Relaxed structures from a DFT study of K on Al's site in Al2O3 (R-3c)

They can include metastable forms and reference structures, such as a clean host or a free molecule. Learned potentials proposed many of the starting structures, and made any amorphous part.

A periodic cell (Al31KO48, charge -1, net moment 1 μB), relaxed in DD-RSH-CAM:
80
Lattice="-4.7595 -8.2436 0 -9.5189 0 0 -4.7595 -2.7479 -8.6638" pbc="T T T"
Al -11.761 -4.145 -8.494
Al -14.273 -8.236 -8.439
Al -9.508 -8.195 -8.421
Al -7.203 -4.122 -8.422
O -13.458 -9.54 -7.56
O -8.369 -9.256 -7.614
O -11.157 -8.361 -7.57
O -15.817 -8.267 -7.568
O -13.503 -6.775 -7.559
O -8.768 -6.696 -7.592
O -10.941 -5.53 -7.595
O -6.183 -5.473 -7.569
O -13.308 -4.72 -7.618
O -8.848 -4.232 -7.591
O -11.189 -2.642 -7.576
O -6.823 -2.608 -7.625
K -4.706 -2.844 -7.248
Al -11.865 -6.896 -6.709
Al -7.131 -6.875 -6.743
Al -9.524 -2.713 -6.736
Al -9.509 -5.483 -6.26
Al -16.69 -9.609 -6.23
Al -11.879 -9.65 -6.244
Al -14.308 -5.535 -6.147
O -15.013 -9.733 -5.392
O -12.627 -8.134 -5.395
O -7.855 -8.103 -5.383
O -15.203 -6.898 -5.374
O -10.435 -6.864 -5.411
O -12.617 -5.634 -5.379
O -7.861 -5.608 -5.414
O -10.248 -4.015 -5.409
O -8.093 -2.751 -5.385
O -10.324 -9.676 -5.315
O -5.5 -4.136 -5.291
O -12.716 -2.715 -5.303
Al -14.273 -8.266 -4.561
Al -9.528 -8.256 -4.578
Al -11.893 -4.113 -4.564
Al -7.136 -4.129 -4.565
Al -4.755 -2.751 -4.248
Al -11.903 -6.869 -4.078
Al -7.145 -6.882 -4.079
Al -9.519 -2.756 -4.094
O -8.807 -6.975 -3.258
O -11.158 -5.374 -3.261
O -8.596 -4.141 -3.256
O -6.41 -2.889 -3.257
O -4.053 -1.252 -3.26
O -6.208 -8.252 -3.225
O -11.006 -8.221 -3.199
O -13.552 -6.991 -3.225
O -6.424 -5.427 -3.19
O -3.818 -4.11 -3.25
O -11.131 -2.849 -3.188
O -8.794 -1.26 -3.233
Al -9.52 -5.502 -2.421
Al -4.736 -5.479 -2.41
Al -7.136 -1.415 -2.449
Al -2.419 -1.36 -2.426
Al -9.537 -8.24 -1.961
Al -11.901 -4.105 -1.961
Al -14.276 -8.234 -1.91
Al -7.12 -4.146 -1.95
O -7.904 -8.36 -1.153
O -12.803 -5.462 -1.153
O -10.255 -6.751 -1.096
O -8.072 -5.495 -1.082
O -10.243 -4.244 -1.104
O -5.473 -4.239 -1.079
O -7.853 -2.664 -1.15
O -3.096 -2.623 -1.079
O -5.67 -1.395 -1.103
O -12.648 -8.375 -0.997
O -5.475 -6.777 -1.021
O -10.416 -1.346 -1.01
Al -9.537 -2.798 -0.319
Al -7.197 -6.884 -0.228
Al -11.882 -6.792 -0.223
Al -4.734 -2.763 -0.238

A periodic cell (Al31KO48, charge -2), relaxed in DD-RSH-CAM with forces of up to 0.19 eV/Å left:
80
Lattice="-4.7595 -8.2436 0 -9.5189 0 0 -4.7595 -2.7479 -8.6638" pbc="T T T"
Al -14.276 -8.246 -8.427
Al -9.506 -8.189 -8.427
Al -11.851 -4.16 -8.428
Al -7.19 -4.142 -8.426
O -13.468 -9.565 -7.566
O -8.361 -9.235 -7.624
O -11.157 -8.377 -7.572
O -15.822 -8.283 -7.565
O -13.536 -6.888 -7.565
O -8.761 -6.699 -7.592
O -10.933 -5.548 -7.593
O -6.198 -5.479 -7.572
O -13.327 -4.632 -7.623
O -8.85 -4.243 -7.591
O -11.189 -2.635 -7.572
O -6.854 -2.627 -7.624
K -4.756 -2.751 -7.213
Al -11.91 -6.892 -6.744
Al -7.11 -6.874 -6.743
Al -9.525 -2.726 -6.744
Al -9.516 -5.5 -6.267
Al -11.894 -9.654 -6.243
Al -16.685 -9.607 -6.244
Al -14.248 -5.482 -6.244
O -15.009 -9.731 -5.391
O -12.624 -8.142 -5.391
O -7.851 -8.101 -5.381
O -15.192 -6.871 -5.389
O -10.434 -6.874 -5.413
O -12.6 -5.641 -5.38
O -7.865 -5.607 -5.414
O -10.247 -4.017 -5.415
O -8.096 -2.759 -5.379
O -10.343 -9.664 -5.29
O -5.495 -4.134 -5.29
O -12.709 -2.701 -5.29
Al -9.525 -8.251 -4.57
Al -14.274 -8.248 -4.573
Al -11.893 -4.114 -4.57
Al -7.126 -4.133 -4.569
Al -4.756 -2.75 -4.247
Al -11.896 -6.87 -4.091
Al -7.139 -6.873 -4.091
Al -9.515 -2.75 -4.091
O -8.805 -6.973 -3.259
O -11.15 -5.374 -3.26
O -8.593 -4.144 -3.262
O -3.81 -4.111 -3.255
O -6.406 -2.887 -3.254
O -4.05 -1.25 -3.254
O -11.003 -8.217 -3.192
O -6.207 -8.245 -3.234
O -13.55 -6.988 -3.232
O -6.416 -5.427 -3.191
O -11.126 -2.848 -3.189
O -8.788 -1.257 -3.233
Al -9.515 -5.497 -2.407
Al -4.726 -5.479 -2.416
Al -7.134 -1.411 -2.416
Al -2.406 -1.359 -2.417
Al -9.544 -8.247 -1.952
Al -7.121 -4.15 -1.953
Al -11.882 -4.099 -1.952
Al -14.276 -8.248 -1.909
O -7.907 -8.363 -1.161
O -12.798 -5.462 -1.161
O -7.841 -2.677 -1.163
O -10.254 -6.752 -1.098
O -8.063 -5.513 -1.097
O -10.23 -4.234 -1.097
O -5.471 -4.243 -1.083
O -3.107 -2.625 -1.083
O -5.689 -1.387 -1.082
O -12.647 -8.358 -1.022
O -5.474 -6.784 -1.022
O -10.425 -1.358 -1.02
Al -7.205 -6.897 -0.227
Al -11.881 -6.801 -0.226
Al -9.458 -2.799 -0.227
Al -4.755 -2.752 -0.233

A periodic cell (Al31KO48, charge -1, net moment 1 μB), relaxed in DD-RSH-CAM:
80
Lattice="-4.7595 -8.2436 0 -9.5189 0 0 -4.7595 -2.7479 -8.6638" pbc="T T T"
Al -9.562 -8.123 -8.495
Al -14.288 -8.253 -8.441
Al -11.863 -4.188 -8.422
Al -7.182 -4.143 -8.422
O -13.486 -9.574 -7.573
O -8.287 -9.178 -7.62
O -11.15 -8.373 -7.578
O -15.938 -8.313 -7.557
O -13.567 -6.894 -7.562
O -8.778 -6.718 -7.597
O -10.945 -5.557 -7.593
O -6.215 -5.491 -7.569
O -13.361 -4.616 -7.623
O -8.848 -4.253 -7.592
O -11.203 -2.628 -7.572
O -6.836 -2.626 -7.613
K -4.698 -2.664 -7.249
Al -11.925 -6.902 -6.737
Al -7.135 -6.836 -6.708
Al -9.514 -2.747 -6.745
Al -9.535 -5.503 -6.262
Al -11.884 -9.66 -6.229
Al -14.258 -5.47 -6.243
Al -16.607 -9.633 -6.146
O -14.979 -9.729 -5.377
O -12.621 -8.147 -5.395
O -7.849 -8.122 -5.376
O -15.2 -6.879 -5.396
O -10.436 -6.875 -5.407
O -12.607 -5.645 -5.386
O -7.874 -5.616 -5.413
O -10.251 -4.016 -5.415
O -8.091 -2.762 -5.383
O -10.325 -9.664 -5.3
O -5.495 -4.114 -5.312
O -12.702 -2.705 -5.289
Al -9.528 -8.252 -4.563
Al -14.259 -8.238 -4.563
Al -11.892 -4.126 -4.565
Al -7.122 -4.134 -4.578
Al -4.756 -2.752 -4.247
Al -11.888 -6.875 -4.096
Al -7.135 -6.884 -4.077
Al -9.503 -2.755 -4.081
O -8.801 -6.982 -3.26
O -11.15 -5.382 -3.256
O -8.59 -4.15 -3.26
O -3.807 -4.116 -3.258
O -6.406 -2.892 -3.26
O -6.204 -8.25 -3.224
O -11.001 -8.223 -3.188
O -13.546 -6.993 -3.236
O -6.413 -5.429 -3.197
O -11.12 -2.856 -3.189
O -8.785 -1.258 -3.227
O -4.047 -1.258 -3.249
Al -4.722 -5.481 -2.452
Al -9.509 -5.503 -2.42
Al -7.13 -1.424 -2.426
Al -2.403 -1.373 -2.409
Al -9.529 -8.264 -1.961
Al -11.884 -4.103 -1.95
Al -7.129 -4.149 -1.96
Al -14.287 -8.255 -1.912
O -7.904 -8.369 -1.151
O -12.803 -5.481 -1.153
O -7.846 -2.678 -1.155
O -10.243 -6.76 -1.103
O -8.063 -5.515 -1.097
O -10.241 -4.255 -1.082
O -5.471 -4.223 -1.105
O -3.109 -2.633 -1.081
O -5.699 -1.379 -1.079
O -12.661 -8.361 -1.015
O -5.46 -6.777 -0.997
O -10.43 -1.362 -1.022
Al -11.848 -6.877 -0.325
Al -7.216 -6.903 -0.22
Al -9.474 -2.802 -0.226
Al -4.754 -2.727 -0.24

A periodic cell (Al31KO48, net moment 2 μB), relaxed in DD-RSH-CAM with forces of up to 0.12 eV/Å left:
80
Lattice="-4.7595 -8.2436 0 -9.5189 0 0 -4.7595 -2.7479 -8.6638" pbc="T T T"
Al -14.277 -8.258 -8.452
Al -9.544 -8.117 -8.488
Al -7.215 -4.231 -8.493
Al -11.863 -4.179 -8.417
O -13.391 -9.649 -7.56
O -8.298 -9.207 -7.617
O -11.15 -8.387 -7.575
O -15.919 -8.331 -7.554
O -13.558 -6.912 -7.555
O -8.767 -6.72 -7.595
O -10.937 -5.55 -7.592
O -6.219 -5.485 -7.576
O -13.367 -4.604 -7.615
O -8.828 -4.251 -7.598
O -11.191 -2.631 -7.567
O -6.911 -2.605 -7.61
K -4.787 -2.68 -7.258
Al -11.915 -6.879 -6.737
Al -7.124 -6.844 -6.705
Al -9.536 -2.779 -6.714
Al -9.524 -5.512 -6.256
Al -14.254 -5.472 -6.236
Al -16.609 -9.636 -6.148
Al -11.909 -9.579 -6.137
O -14.971 -9.726 -5.383
O -12.637 -8.12 -5.373
O -7.848 -8.12 -5.38
O -15.2 -6.871 -5.394
O -10.439 -6.876 -5.412
O -12.604 -5.638 -5.386
O -7.871 -5.615 -5.412
O -10.241 -4.016 -5.415
O -8.078 -2.751 -5.383
O -10.33 -9.657 -5.302
O -5.503 -4.104 -5.326
O -12.718 -2.708 -5.311
Al -9.523 -8.243 -4.561
Al -11.894 -4.12 -4.574
Al -7.122 -4.133 -4.575
Al -14.277 -8.226 -4.549
Al -4.757 -2.751 -4.246
Al -11.891 -6.862 -4.082
Al -7.136 -6.873 -4.081
Al -9.498 -2.748 -4.069
O -8.796 -6.978 -3.254
O -11.149 -5.375 -3.253
O -8.586 -4.14 -3.261
O -3.806 -4.111 -3.265
O -6.399 -2.884 -3.257
O -4.048 -1.251 -3.253
O -11 -8.213 -3.183
O -6.204 -8.244 -3.224
O -13.55 -6.988 -3.223
O -6.41 -5.422 -3.195
O -11.12 -2.848 -3.195
O -8.785 -1.252 -3.22
Al -4.717 -5.469 -2.458
Al -9.509 -5.494 -2.433
Al -7.123 -1.415 -2.42
Al -2.406 -1.366 -2.444
Al -9.527 -8.261 -1.957
Al -11.882 -4.111 -1.958
Al -7.126 -4.126 -1.97
Al -14.277 -8.258 -1.915
O -7.886 -8.363 -1.141
O -10.22 -6.757 -1.083
O -12.805 -5.481 -1.144
O -8.065 -5.496 -1.102
O -10.239 -4.251 -1.081
O -5.476 -4.232 -1.103
O -7.845 -2.668 -1.15
O -3.127 -2.641 -1.102
O -5.695 -1.375 -1.076
O -12.662 -8.358 -1.004
O -5.458 -6.792 -0.982
O -10.438 -1.352 -0.993
Al -11.84 -6.876 -0.32
Al -7.175 -6.837 -0.315
Al -9.466 -2.802 -0.225
Al -4.778 -2.738 -0.244

A periodic cell (Al31KO48, charge +2, net moment 2 μB), relaxed in DD-RSH-CAM:
80
Lattice="-4.7595 -8.2436 0 -9.5189 0 0 -4.7595 -2.7479 -8.6638" pbc="T T T"
Al -14.284 -8.24 -8.462
Al -9.546 -8.122 -8.486
Al -11.769 -4.164 -8.486
Al -7.222 -4.237 -8.495
O -13.418 -9.619 -7.561
O -8.326 -9.231 -7.599
O -13.52 -6.79 -7.553
O -8.773 -6.721 -7.596
O -10.939 -5.537 -7.599
O -6.197 -5.477 -7.571
O -13.338 -4.683 -7.613
O -8.827 -4.245 -7.603
O -11.206 -2.645 -7.569
O -6.897 -2.604 -7.628
O -11.149 -8.403 -7.543
O -15.914 -8.329 -7.549
K -4.772 -2.761 -7.251
Al -11.866 -6.861 -6.707
Al -7.141 -6.846 -6.714
Al -9.563 -2.789 -6.717
Al -9.507 -5.496 -6.257
Al -12.069 -9.549 -6.247
Al -16.609 -9.63 -6.137
Al -14.307 -5.528 -6.139
O -14.977 -9.733 -5.381
O -12.652 -8.104 -5.388
O -7.864 -8.121 -5.383
O -15.212 -6.896 -5.378
O -10.431 -6.862 -5.409
O -12.611 -5.625 -5.384
O -7.86 -5.612 -5.414
O -10.238 -4.013 -5.418
O -8.079 -2.736 -5.399
O -10.397 -9.621 -5.283
O -5.49 -4.095 -5.313
O -12.748 -2.706 -5.308
Al -11.873 -4.12 -4.573
Al -7.13 -4.124 -4.582
Al -14.282 -8.245 -4.532
Al -9.471 -8.143 -4.504
Al -11.903 -6.85 -4.075
Al -7.114 -6.859 -4.071
Al -4.698 -2.829 -4.15
Al -9.502 -2.748 -4.071
O -11.148 -5.379 -3.252
O -8.574 -4.128 -3.259
O -6.382 -2.855 -3.294
O -4.056 -1.253 -3.271
O -10.984 -8.241 -3.242
O -6.201 -8.245 -3.218
O -13.546 -6.995 -3.216
O -8.778 -6.967 -3.239
O -6.404 -5.413 -3.187
O -3.795 -4.135 -3.241
O -11.126 -2.854 -3.198
O -8.786 -1.252 -3.223
Al -2.41 -1.37 -2.457
Al -9.511 -5.486 -2.441
Al -4.721 -5.489 -2.434
Al -7.131 -1.415 -2.444
Al -11.89 -4.126 -1.956
Al -7.125 -4.128 -1.965
Al -14.27 -8.254 -1.919
Al -9.519 -8.263 -1.939
O -7.881 -8.37 -1.144
O -10.225 -6.765 -1.089
O -12.809 -5.489 -1.129
O -8.071 -5.483 -1.085
O -10.246 -4.264 -1.084
O -5.482 -4.235 -1.097
O -7.846 -2.656 -1.147
O -3.115 -2.645 -1.107
O -5.675 -1.387 -1.103
O -12.655 -8.374 -0.988
O -5.455 -6.795 -0.977
O -10.422 -1.343 -0.981
Al -7.172 -6.846 -0.358
Al -11.843 -6.866 -0.315
Al -9.526 -2.805 -0.323
Al -4.755 -2.756 -0.253

A periodic cell (Al31KO48, charge +4), relaxed in DD-RSH-CAM with forces of up to 0.13 eV/Å left:
80
Lattice="-4.7595 -8.2436 0 -9.5189 0 0 -4.7595 -2.7479 -8.6638" pbc="T T T"
Al -7.29 -4.373 -8.608
Al -14.236 -8.159 -8.466
Al -9.628 -8.143 -8.401
Al -11.757 -4.114 -8.434
O -12.27 -10.179 -7.753
O -8.491 -9.537 -7.579
O -15.826 -8.269 -7.597
O -8.76 -6.749 -7.575
O -10.917 -5.486 -7.557
O -6.202 -5.43 -7.58
O -8.768 -4.266 -7.594
O -13.534 -9.633 -7.479
O -13.508 -6.714 -7.536
O -13.341 -4.515 -7.536
O -11.111 -2.595 -7.529
O -11.05 -8.241 -7.351
K -5.458 -2.906 -7.389
Al -11.85 -6.803 -6.671
Al -7.118 -6.778 -6.738
Al -9.49 -2.879 -6.64
O -8.32 -10.256 -6.491
Al -16.273 -9.338 -6.266
Al -9.487 -5.555 -6.226
Al -14.256 -5.504 -6.079
Al -11.81 -9.44 -6.043
O -7.784 -8.105 -5.427
O -15.175 -6.89 -5.376
O -12.57 -5.594 -5.355
O -7.838 -5.618 -5.401
O -10.225 -4.042 -5.385
O -8.013 -2.738 -5.407
O -14.91 -9.734 -5.312
O -10.267 -9.72 -5.257
O -12.637 -8.07 -5.32
O -10.4 -6.845 -5.296
O -5.461 -4.096 -5.241
Al -9.451 -8.265 -4.576
Al -7.147 -4.155 -4.551
Al -14.241 -8.215 -4.47
Al -11.73 -4.327 -4.397
Al -7.108 -6.875 -4.097
Al -11.857 -6.946 -4.012
Al -4.921 -2.785 -4.048
Al -9.456 -2.744 -4.035
O -3.991 -1.353 -3.364
O -3.777 -4.125 -3.284
O -11.15 -2.908 -3.293
O -10.968 -8.282 -3.158
O -6.188 -8.251 -3.211
O -13.522 -7.001 -3.173
O -8.738 -7.033 -3.213
O -8.591 -4.157 -3.244
O -6.46 -2.903 -3.186
O -8.772 -1.265 -3.174
O -11.153 -5.458 -3.144
O -6.416 -5.452 -3.147
Al -2.388 -1.425 -2.547
Al -9.487 -5.533 -2.427
Al -4.723 -5.494 -2.42
Al -7.141 -1.418 -2.361
Al -9.553 -8.299 -1.965
Al -14.231 -8.284 -1.896
Al -11.9 -4.187 -1.862
Al -7.137 -4.112 -1.927
O -7.887 -8.509 -1.219
O -10.171 -6.775 -1.076
O -8.07 -5.481 -1.065
O -5.495 -4.276 -1.072
O -10.228 -4.239 -1.078
O -7.85 -2.653 -1.072
O -3.164 -2.736 -1.14
O -5.661 -1.407 -1.071
O -12.619 -8.377 -0.96
O -5.462 -6.836 -0.983
O -12.834 -5.537 -1.028
O -10.458 -1.38 -1.005
Al -7.18 -6.946 -0.821
Al -11.789 -6.869 -0.31
Al -9.498 -2.785 -0.267
Al -4.801 -2.801 -0.231

A periodic cell (Al31KO48, charge +1, net moment 1 μB), relaxed in DD-RSH-CAM with forces of up to 0.11 eV/Å left:
80
Lattice="-4.7595 -8.2436 0 -9.5189 0 0 -4.7595 -2.7479 -8.6638" pbc="T T T"
Al -14.274 -8.246 -8.458
Al -9.553 -8.123 -8.488
Al -11.768 -4.154 -8.488
Al -7.225 -4.218 -8.488
O -13.39 -9.62 -7.551
O -8.316 -9.224 -7.611
O -11.153 -8.376 -7.574
O -13.528 -6.792 -7.551
O -8.775 -6.72 -7.598
O -10.946 -5.53 -7.599
O -6.203 -5.478 -7.574
O -13.339 -4.671 -7.61
O -8.827 -4.245 -7.598
O -11.189 -2.639 -7.573
O -6.891 -2.597 -7.611
O -15.903 -8.324 -7.55
K -4.758 -2.748 -7.25
Al -11.872 -6.877 -6.71
Al -7.143 -6.85 -6.71
Al -9.53 -2.771 -6.71
Al -9.516 -5.499 -6.253
Al -16.61 -9.634 -6.14
Al -11.907 -9.576 -6.139
Al -14.308 -5.531 -6.141
O -14.972 -9.73 -5.382
O -12.644 -8.111 -5.383
O -7.852 -8.121 -5.385
O -15.209 -6.902 -5.383
O -10.441 -6.867 -5.414
O -12.617 -5.63 -5.385
O -7.868 -5.618 -5.414
O -10.238 -4.015 -5.414
O -8.078 -2.748 -5.384
O -10.323 -9.668 -5.32
O -5.503 -4.114 -5.321
O -12.722 -2.717 -5.321
Al -9.526 -8.248 -4.571
Al -11.891 -4.117 -4.572
Al -7.13 -4.133 -4.571
Al -14.275 -8.247 -4.533
Al -4.756 -2.751 -4.236
Al -11.898 -6.861 -4.072
Al -7.143 -6.881 -4.072
Al -9.504 -2.753 -4.071
O -8.799 -6.979 -3.254
O -11.157 -5.375 -3.255
O -8.589 -4.138 -3.255
O -3.811 -4.11 -3.261
O -6.405 -2.888 -3.261
O -4.051 -1.252 -3.261
O -6.206 -8.251 -3.217
O -11.004 -8.215 -3.191
O -13.553 -6.987 -3.217
O -6.418 -5.427 -3.191
O -11.124 -2.848 -3.19
O -8.786 -1.255 -3.217
Al -4.727 -5.467 -2.453
Al -7.122 -1.416 -2.452
Al -2.418 -1.368 -2.452
Al -9.515 -5.498 -2.443
Al -9.52 -8.254 -1.968
Al -11.9 -4.116 -1.967
Al -7.127 -4.124 -1.966
Al -14.275 -8.246 -1.918
O -7.883 -8.362 -1.139
O -10.221 -6.757 -1.086
O -12.81 -5.482 -1.139
O -8.073 -5.481 -1.085
O -10.251 -4.26 -1.085
O -5.479 -4.231 -1.1
O -7.854 -2.654 -1.139
O -3.114 -2.64 -1.099
O -5.674 -1.384 -1.099
O -12.662 -8.365 -0.977
O -5.46 -6.793 -0.976
O -10.423 -1.34 -0.976
Al -11.84 -6.86 -0.316
Al -7.174 -6.832 -0.316
Al -9.532 -2.805 -0.315
Al -4.756 -2.751 -0.251

A periodic cell (Al31KO48, charge +3, net moment 3 μB), relaxed in DD-RSH-CAM with forces of up to 0.12 eV/Å left:
80
Lattice="-4.7595 -8.2436 0 -9.5189 0 0 -4.7595 -2.7479 -8.6638" pbc="T T T"
Al -14.287 -8.253 -8.471
Al -9.536 -8.117 -8.482
Al -11.757 -4.158 -8.493
Al -7.228 -4.23 -8.491
O -13.411 -9.626 -7.561
O -8.32 -9.226 -7.598
O -13.506 -6.819 -7.558
O -8.772 -6.712 -7.596
O -10.939 -5.536 -7.605
O -13.332 -4.696 -7.631
O -8.827 -4.242 -7.599
O -11.215 -2.645 -7.565
O -6.882 -2.606 -7.614
O -11.136 -8.411 -7.541
O -15.922 -8.326 -7.547
O -6.18 -5.464 -7.547
K -4.747 -2.778 -7.271
Al -11.83 -6.881 -6.714
Al -7.159 -6.849 -6.713
Al -9.57 -2.788 -6.721
Al -9.516 -5.489 -6.263
Al -12.067 -9.552 -6.248
Al -14.249 -5.685 -6.248
Al -16.619 -9.63 -6.134
O -14.983 -9.736 -5.379
O -12.645 -8.11 -5.386
O -7.871 -8.116 -5.378
O -15.213 -6.91 -5.386
O -10.434 -6.862 -5.411
O -12.621 -5.633 -5.397
O -7.873 -5.609 -5.412
O -10.246 -4.008 -5.418
O -8.073 -2.745 -5.398
O -10.386 -9.662 -5.271
O -5.498 -4.196 -5.274
O -12.784 -2.705 -5.3
Al -11.884 -4.123 -4.582
Al -14.279 -8.253 -4.528
Al -9.477 -8.124 -4.5
Al -7.248 -4.129 -4.522
Al -11.908 -6.85 -4.074
Al -7.118 -6.868 -4.076
Al -9.537 -2.732 -4.071
Al -4.654 -2.727 -4.055
O -11.16 -5.37 -3.257
O -3.826 -4.132 -3.266
O -6.373 -2.851 -3.31
O -10.978 -8.234 -3.244
O -6.199 -8.235 -3.216
O -13.548 -6.993 -3.221
O -8.776 -6.955 -3.235
O -6.389 -5.378 -3.244
O -8.595 -4.113 -3.243
O -11.144 -2.848 -3.193
O -8.79 -1.252 -3.225
O -4.036 -1.22 -3.245
Al -9.522 -5.487 -2.44
Al -4.717 -5.495 -2.425
Al -7.13 -1.403 -2.448
Al -2.388 -1.353 -2.432
Al -11.891 -4.123 -1.955
Al -14.266 -8.244 -1.925
Al -9.516 -8.249 -1.925
Al -7.117 -4.125 -1.94
O -7.838 -2.652 -1.155
O -7.875 -8.363 -1.133
O -10.226 -6.758 -1.084
O -12.81 -5.482 -1.133
O -8.062 -5.483 -1.091
O -10.246 -4.26 -1.084
O -5.479 -4.234 -1.101
O -3.11 -2.644 -1.101
O -5.67 -1.384 -1.107
O -12.655 -8.371 -0.994
O -5.452 -6.784 -0.991
O -10.423 -1.336 -0.982
Al -7.163 -6.844 -0.355
Al -9.518 -2.794 -0.368
Al -11.85 -6.865 -0.319
Al -4.751 -2.752 -0.252

A periodic cell (Al31KO48, charge +4, net moment 2 μB), relaxed in HSE06 with forces of up to 0.13 eV/Å left:
80
Lattice="-4.7595 -8.2436 0 -9.5189 0 0 -4.7595 -2.7479 -8.6638" pbc="T T T"
Al -7.301 -4.341 -8.6
Al -14.248 -8.173 -8.484
Al -9.603 -8.16 -8.391
Al -11.786 -4.139 -8.416
O -12.259 -10.23 -7.759
O -15.825 -8.278 -7.593
O -8.749 -6.75 -7.573
O -10.915 -5.5 -7.553
O -6.207 -5.424 -7.588
O -8.782 -4.262 -7.589
O -13.525 -9.634 -7.475
O -8.487 -9.536 -7.541
O -13.498 -6.723 -7.518
O -13.359 -4.571 -7.547
O -11.132 -2.612 -7.52
O -11.06 -8.266 -7.371
K -5.429 -2.914 -7.424
Al -11.834 -6.814 -6.66
Al -7.107 -6.778 -6.737
Al -9.511 -2.874 -6.638
O -3.605 -2.054 -6.414
Al -16.325 -9.353 -6.255
Al -9.48 -5.547 -6.231
Al -11.824 -9.457 -6.062
Al -14.247 -5.485 -6.097
O -7.788 -8.088 -5.419
O -15.168 -6.88 -5.386
O -7.836 -5.603 -5.401
O -10.228 -4.039 -5.38
O -8.008 -2.731 -5.406
O -14.927 -9.737 -5.318
O -10.249 -9.717 -5.276
O -12.633 -8.075 -5.33
O -10.396 -6.846 -5.305
O -12.564 -5.596 -5.344
O -5.451 -4.081 -5.252
Al -9.441 -8.25 -4.57
Al -7.137 -4.145 -4.554
Al -14.245 -8.211 -4.485
Al -11.736 -4.315 -4.399
Al -7.102 -6.865 -4.1
Al -11.863 -6.935 -4.014
Al -4.898 -2.794 -4.046
Al -9.452 -2.741 -4.034
O -3.984 -1.35 -3.366
O -3.777 -4.118 -3.284
O -11.145 -2.903 -3.286
O -10.964 -8.284 -3.179
O -6.19 -8.242 -3.213
O -13.521 -6.992 -3.177
O -8.736 -7.024 -3.212
O -8.587 -4.154 -3.243
O -6.452 -2.891 -3.195
O -8.771 -1.262 -3.184
O -11.153 -5.458 -3.139
O -6.413 -5.447 -3.148
Al -2.381 -1.424 -2.533
Al -9.485 -5.53 -2.434
Al -4.72 -5.487 -2.416
Al -7.139 -1.41 -2.36
Al -9.556 -8.3 -1.963
Al -14.229 -8.278 -1.907
Al -11.896 -4.183 -1.859
Al -7.131 -4.11 -1.927
O -7.894 -8.494 -1.22
O -10.175 -6.778 -1.067
O -8.069 -5.474 -1.06
O -5.49 -4.278 -1.074
O -10.228 -4.234 -1.078
O -7.854 -2.658 -1.08
O -3.164 -2.726 -1.141
O -5.665 -1.409 -1.071
O -12.626 -8.385 -0.964
O -5.444 -6.833 -0.98
O -12.83 -5.538 -1.015
O -10.467 -1.373 -1.026
Al -7.165 -6.933 -0.82
Al -11.799 -6.882 -0.283
Al -9.509 -2.767 -0.282
Al -4.801 -2.803 -0.232

A periodic cell (Al31KO48, charge +2, net moment 4 μB), relaxed in HSE06:
80
Lattice="-4.7595 -8.2436 0 -9.5189 0 0 -4.7595 -2.7479 -8.6638" pbc="T T T"
Al -14.281 -8.245 -8.492
Al -9.528 -8.133 -8.476
Al -11.79 -4.172 -8.477
Al -7.22 -4.215 -8.481
O -8.302 -9.221 -7.598
O -8.763 -6.717 -7.591
O -10.939 -5.543 -7.596
O -6.198 -5.475 -7.571
O -13.346 -4.7 -7.613
O -8.835 -4.239 -7.599
O -11.208 -2.647 -7.571
O -6.914 -2.589 -7.621
O -13.426 -9.614 -7.55
O -11.137 -8.404 -7.538
O -15.896 -8.321 -7.544
O -13.517 -6.806 -7.547
K -4.771 -2.748 -7.257
Al -11.855 -6.864 -6.701
Al -7.139 -6.836 -6.708
Al -9.568 -2.795 -6.71
Al -9.507 -5.496 -6.253
Al -12.033 -9.564 -6.229
Al -16.622 -9.636 -6.142
Al -14.306 -5.505 -6.144
O -14.981 -9.731 -5.386
O -12.651 -8.107 -5.392
O -7.854 -8.118 -5.385
O -15.204 -6.89 -5.385
O -10.428 -6.863 -5.404
O -12.613 -5.625 -5.385
O -7.863 -5.609 -5.408
O -10.245 -4.02 -5.413
O -8.085 -2.741 -5.396
O -10.395 -9.616 -5.263
O -5.499 -4.079 -5.324
O -12.758 -2.709 -5.318
Al -11.88 -4.118 -4.573
Al -7.134 -4.12 -4.581
Al -14.282 -8.245 -4.534
Al -9.466 -8.157 -4.52
Al -4.711 -2.815 -4.16
Al -11.907 -6.85 -4.08
Al -7.114 -6.858 -4.069
Al -9.505 -2.751 -4.071
O -10.994 -8.253 -3.25
O -11.152 -5.383 -3.254
O -8.577 -4.13 -3.257
O -6.382 -2.854 -3.29
O -4.052 -1.259 -3.275
O -6.204 -8.244 -3.22
O -13.543 -6.994 -3.218
O -8.778 -6.972 -3.24
O -6.401 -5.414 -3.189
O -3.805 -4.128 -3.244
O -11.126 -2.851 -3.199
O -8.788 -1.257 -3.224
Al -2.408 -1.369 -2.453
Al -9.51 -5.49 -2.449
Al -4.72 -5.488 -2.43
Al -7.138 -1.424 -2.437
Al -11.893 -4.121 -1.956
Al -7.121 -4.135 -1.963
Al -14.272 -8.253 -1.919
Al -9.516 -8.27 -1.943
O -7.881 -8.36 -1.148
O -10.228 -6.773 -1.099
O -12.797 -5.492 -1.131
O -8.068 -5.488 -1.085
O -10.246 -4.262 -1.089
O -5.481 -4.236 -1.094
O -7.856 -2.668 -1.148
O -3.113 -2.643 -1.103
O -5.678 -1.387 -1.103
O -12.658 -8.384 -0.995
O -5.441 -6.793 -0.98
O -10.43 -1.332 -0.982
Al -7.155 -6.852 -0.357
Al -11.852 -6.877 -0.316
Al -9.532 -2.79 -0.326
Al -4.755 -2.755 -0.252
